At the HSE06@PBE level, PbCdSe2 (#156) shows a computed band gap of 1.52 eV.
According to Stillinger-Weber (force field), Zn5SSe3Te (Imm2) (-0.8% biaxial strain in the (001) plane) has an energy relative to the unstrained cell of 1.105 meV/atom and a mean in-plane stress, positive in tension of -0.933 GPa.
According to PET-MAD-S 1.6 (machine-learned potential), Cs3FBr2 (#187) (remark: without LO-TO splitting) has a highest zone-center phonon of 156 cm-1.
At the PBE level, cubic lanthanum orthoferrite (under 7.5 GPa) (remark: doubtful: the k-mesh, or the interpolation on it, may be too coarse) shows a lattice constant a of 3.820 Å, a density of 7.231 g/cm³, a mean distance to the nearest neighbour of 2.068 Å, a shortest distance from O to its first shell of neighbours of 1.910 Å, a longest distance from O to its first shell of neighbours of 1.910 Å and a change in volume of -4.579 %. Measurements on LaFeO3 (perovskite, Pnma) at ambient pressure find a density of 6.631 g/cm³ (from unit-cell volume).
At the PBEsol level, CaY6Li (#187) shows a computed band gap of 0.00 eV.
According to PBE0@PBE, KLaTe2 (R-3m) (-3% uniaxial strain along [1-100], other dimensions held) has a computed band gap of 2.64 eV.
According to r²SCAN, FeB-type YPt has a volume of 22.1 Å³/atom.
At the rVV10 level, NbOBr3 (niobium(V) oxybromide) (#12) shows a volume of 24.8 Å³/atom.
According to B3PW91, Sn2Ge5Si (#121) (+2% (001) biaxial strain) has a computed band gap of 0.44 eV.
According to MACE-MPA-0 (machine-learned potential), TaNb2WC4 (#25) (+4.5% (001) biaxial strain) has an energy relative to the unstrained cell of 76.21 meV/atom and a mean in-plane stress, positive in tension of 22.72 GPa.
According to SevenNet-l3i5 (machine-learned potential), B2 AlRu (#221) (-3% uniaxial strain parallel to [111]) has a volume of 13.5 Å³/atom. As measured, unstrained AlRu (Pm-3m) has a volume of 13.39 Å³/atom (diffraction).
At the PBE level, CrMnGe (#46) shows a formation energy of 0.02 eV/atom.
According to PBE, HfTi3NbN5 (#160) has a formation energy of -1.58 eV/atom.
According to PBE, HfNi2Si2 (I4/mmm) (+1% biaxial strain in the (001) plane) has a computed band gap of 0.00 eV.
According to r²SCAN, SnSiO4 (#7) ((001) plane strained biaxially by +2%, remaining dimensions unchanged) (remark: doubtful) has a hole mass (harmonic mean over directions) of 4.073 m_e.
According to LDA, cubic perovskite lead metastannate (under 2.5 GPa) has a volume of 13.0 Å³/atom. Experiment gives PbSnO3 (Fd-3m) at ambient pressure a volume of 15.39 Å³/atom (diffraction).
At the MEAM (force field) level, MnCo7 (#123) (-1% (110) biaxial strain) shows an energy relative to the unstrained cell of 2.509 meV/atom and a mean in-plane stress, positive in tension of -3.687 GPa.
According to SevenNet-l3i5 (machine-learned potential), TiNbGa2 (Pmmm) (-2.25% biaxial strain in the (001) plane) has an energy relative to the unstrained cell of 7.619 meV/atom and a mean in-plane stress, positive in tension of -3.369 GPa.
At the PBE level, a 2D slab of TiSeTe shows a computed band gap of 0.17 eV.
At the r²SCAN level, ScPb2NbO6 (#25) (remark: doubtful) shows a hole mass (harmonic mean over directions) of 0.598 m_e.
According to LDA (VWN), omega-phase niobium metal has a mean Fermi velocity of 4.636 10⁵ m/s.
At the PBEsol level, W2Rh3Co3 (#38) (+3% uniaxial strain parallel to [001]) shows a longest distance from Co to its first shell of neighbours of 2.817 Å and a mean transverse strain of -0.786 %.
At the PBE+U level, AgCrMnO4 (Cmcm) shows a largest spin moment on one atom of 4.570 μB.
According to LDA, LiAgS (#216) has an elastic constant C44 of 25.57 GPa, a Poisson's ratio (Hill average) of 0.345, a longitudinal speed of sound in a polycrystal of 4.526 km/s, a transverse speed of sound in a polycrystal of 2.202 km/s and an elastic Debye temperature of 289.7 K.
At the MACE-MPA-0 (machine-learned potential) level, Ba2ZrNbO6 (P4/mmm) (+1% uniaxial strain along [100]) shows a volume of 15.0 Å³/atom.
According to PBE, a 2D slab of InS (indium monosulfide) has a computed band gap of 1.66 eV.
At the r²SCAN+D3(BJ) level, rock-salt AgCl (Fm-3m) (at 1 GPa) shows a hole mass (harmonic mean over directions) of 0.675 m_e.
According to PBEsol, ScPb2TaO6 (#25) has a volume of 13.6 Å³/atom.
At the PBEsol level, TiRu2IrO8 (#10) (remark: doubtful: it includes the strain energy of another functional's geometry) shows a formation energy of -1.50 eV/atom.
At the WC level, ZnAuAlO4 (R3m) shows a density of states within about 0.2 eV of the Fermi level of 0.307 states/eV per atom.
According to PBEsol, MnFePtCo (#99) (remark: doubtful) has a lattice constant a of 2.750 Å, a lattice constant c of 6.569 Å, a density of 12.19 g/cm³, a mean distance to the nearest neighbour of 2.481 Å, a shortest distance from Co to its first shell of neighbours of 2.399 Å and a longest distance from Co to its first shell of neighbours of 2.750 Å.
According to PBEsol, SnGe3Te4 (R3m) has a lowest optical phonon at the zone centre (negative if imaginary) of 40.85 cm⁻¹.